Calculated properties

## AlGa₂N₃ (P3m1), (112̄0) slab, 8.0 Å film
WC results
CBM depth below vacuum: 3.92 eV

## magnesium phosphide (Mg₃P₂) (P3̄m1), (112̄0) slab, 6.2 Å film
HSEsol results
CBM depth below vacuum: 3.74 eV

## WMo3S8 (Pm), sheet, 2 layers
DFT (LDA) results
remark: doubtful
CBM depth below vacuum: 4.39 eV

## CuPt-ordered Ga2PAs (R3m), (11-20) surface, 8.0 Å film
HSE06@PBE results
CBM depth below vacuum: 3.71 eV

## Zn2PI (P3m1), (11-20) surface, 8.1 Å film
HSE06@PBE results
CBM depth below vacuum: 3.11 eV

## GaInS₂ (R3m), freestanding sheet, 3 layers
r²SCAN+D3(BJ) results
remark: doubtful
CBM depth below vacuum: 5.12 eV

## zinc silicon nitride (ZnSiN₂) (R3m), (112̄0) slab, 4.6 Å film
DFT-PBE results
CBM depth below vacuum: 4.53 eV

## rock-salt calcium selenide (Fm3̄m), (001) slab, 8.8 Å film
DFT-r2SCAN results
CBM depth below vacuum: 2.31 eV
lab value: CaSe (Fm-3m): electron affinity = 2.32 eV (temperature dependence of conductivity and thermionic emission)

## stishovite (silica) (P4₂/mnm), (001) slab, 8.1 Å film
DFT-PBE results
CBM depth below vacuum: 4.41 eV
lab value: SiO2 (amorphous): electron affinity = 0.9 eV (298 K)

## tetragonal zirconium dioxide, (100) slab, 5.4 Å film
DFT-PBE results
CBM depth below vacuum: 2.31 eV
lab value: ZrO2 (phase not stated): electron affinity = 2.07 eV

## ZnNaP (P4/nmm), (100) slab, 8.0 Å film
HSEsol results
CBM depth below vacuum: 2.68 eV

## Bi₄O₄Cl₃Br (Amm2), freestanding sheet, 1 layer
optB88-vdW results
CBM depth below vacuum: 5.37 eV

## MoSTe (P3̄m1), freestanding sheet, 2 layers
PBE+D3(BJ) results
CBM depth below vacuum: 4.97 eV

## HfTiO4 (I-4m2), (100) surface, 7.8 Å film
PBEsol+U results
CBM depth below vacuum: 3.51 eV

## ZnS (P42/mnm), (001) surface, 3.8 Å film
DFT-PBEsol results
CBM depth below vacuum: 3.18 eV
lab value: ZnS (zincblende, F-43m): electron affinity = 3.9 eV

## theta-aluminum oxide, (001) slab, 21.9 Å film
DFT-PBEsol results
CBM depth below vacuum: 3.83 eV
lab value: Al2O3 (amorphous): electron affinity = 3 eV